Task: estimate the r2SCAN meta-GGA result for monoclinic HfZrTi2O8 (space group C2/m) (+1% biaxial strain in the (100) plane, other dimensions held).
Answer: calculated band gap 2.45 eV

Q: What does DFT (PBEsol) give for cubic BaSrTi2O6 (space group Fm-3m)?
A: The formation energy is -3.24 eV per atom.

When Si0.5Ge0.5 (diamond-type random alloy, Fd-3m) is measured, the highest zone-centre phonon is 490 cm⁻¹ (film, 300 K, Raman scattering).
Q: What does GFN1-xTB (tight binding) give for rhombohedral ordered Si0.5Ge0.5 (space group R-3m) (+1% uniaxial strain along [11-20]) (remark: without LO-TO splitting)?
A: The highest zone-center phonon is 432 cm⁻¹.

Task: estimate the DFT (PBE) result for alpha-Sr3P2O8 (+1.6% biaxial strain in the (0001) plane).
Answer: electron effective mass 0.46 electron masses

Q: What does DFT (PBE) give for Zr2O3S (space group Pmm2) (+1% biaxial strain in the (001) plane) (remark: doubtful)?
A: The hole mass (harmonic mean over directions) is 1.314 m_e.

Task: estimate the r2SCAN meta-GGA result for a nanosheet of CaH2O2.
Answer: ionization energy 5.21 eV

Task: estimate the DFT (PBEsol) result for a nanosheet of CaCl2 (+2.4% biaxial strain in its plane).
Answer: calculated smallest direct gap 5.936 eV

Q: What does PW91 give for tetragonal ScTaPd6 (space group P4/mmm) (+1.5% uniaxial strain along [001]) (remark: doubtful)?
A: The density of states within about 0.2 eV of the Fermi level is 0.238 states/eV per atom.

Q: What does BLYP give for cubic MnAl (space group Pm-3m)?
A: The magnetic moment is 0.91 μB per atom.

Q: What does DFT (PBE) give for a nanosheet of LaLuGeI2 (remark: doubtful)?
A: The ionization energy is 4.63 eV.

Task: estimate the r2SCAN meta-GGA result for monoclinic Mg2CdCaSe4 (space group Cm) (+1% biaxial strain in the (001) plane).
Answer: energy relative to the unstrained cell 0.857 meV/atom and mean in-plane stress, positive in tension 0.508 GPa

When WMoS2Se2 (alloy, P63/mmc) is measured, the optical gap is 1.74 eV (nanostructure, UV-Vis absorbance).
Q: What does GFN1-xTB (tight binding) give for hexagonal WMoS2Se2 (space group P-6m2) (+1% biaxial strain in the (0001) plane) (remark: doubtful: it relaxed to a cell whose proportions differ from the given one's by over 8%)?
A: The calculated band gap is 0.41 eV.

Q: What does DFT (PBE) give for orthorhombic Lu3TaO7 (space group Cmmm)?
A: The volume is 13.0 Å³ per atom.

Q: What does PET-OMat-S (machine-learned potential) give for a nanosheet of CuTe (+4.5% biaxial strain in its plane)?
A: The energy relative to the unstrained cell is 32.28 meV/atom and the mean in-plane stress, positive in tension is 3.041 N/m.

Q: What does SevenNet-l3i5 (machine-learned potential) give for tetragonal LiCuBr2 (space group P4/mmm)?
A: The lowest optical phonon at the zone centre (negative if imaginary) is -47.85 cm⁻¹.

Task: estimate the PBE+D3(BJ) result for trigonal ordered Mg0.375Zn0.625O (space group P3m1) (-1% biaxial strain in the (11-20) plane).
Answer: electron effective mass 0.27 electron masses

Q: What does DFT (PBEsol) give for hexagonal GaKO2 (space group P63/mmc)?
A: The electron effective mass is 0.33 electron masses.

Q: What does DFT-LDA give for cubic Si4Ge3C (space group P-43m) (remark: doubtful)?
A: The density of states within about 0.2 eV of the Fermi level is 0.058 states/eV per atom.

Task: estimate the vdW-DF-cx result for orthorhombic AuHgPb8 (space group C222) (+3% biaxial strain in the (010) plane, other dimensions held) (remark: doubtful).
Answer: density of states at the Fermi level 0.508 states/eV per atom

Measurements on ThC (Fm-3m) find a bulk modulus of 147 GPa (for a composition of about ThC₀.₉₅, at 300 K, by x-ray diffraction under pressure, on a powder).
Task: estimate the MACE-MPA-0 (machine-learned potential) result for B1 ThC.
Answer: bulk modulus 138 GPa

Q: What does DFT (PBE) give for tetragonal AgCuGa2Se4 (space group I-4) (+2% biaxial strain in the (001) plane)?
A: The strain normal to the (001) plane is -2.530 %.

Q: What does PBE0@PBE give for tetragonal SnZnO2 (space group P4mm)?
A: The calculated band gap is 2.88 eV.

Q: What does DFT (PBEsol) give for cubic ErNbMo4 (space group F-43m)?
A: The density is 10.09 g/cm³, the mean distance to the nearest neighbour is 2.807 Å, the lattice constant a is 7.513 Å and the mean distance from the Er site to its 16 nearest neighbours is 3.149 Å.

Task: estimate the DFT (PBE) result for rhombohedral In6AlSb7 (space group R3) (-3.6% biaxial strain in the (0001) plane).
Answer: lattice constant a 11.86 Å, lattice constant c 11.63 Å, density 5.516 g/cm³, mean distance to the nearest neighbour 2.757 Å, shortest distance from Al to its first shell of neighbours 2.659 Å and longest distance from Al to its first shell of neighbours 2.704 Å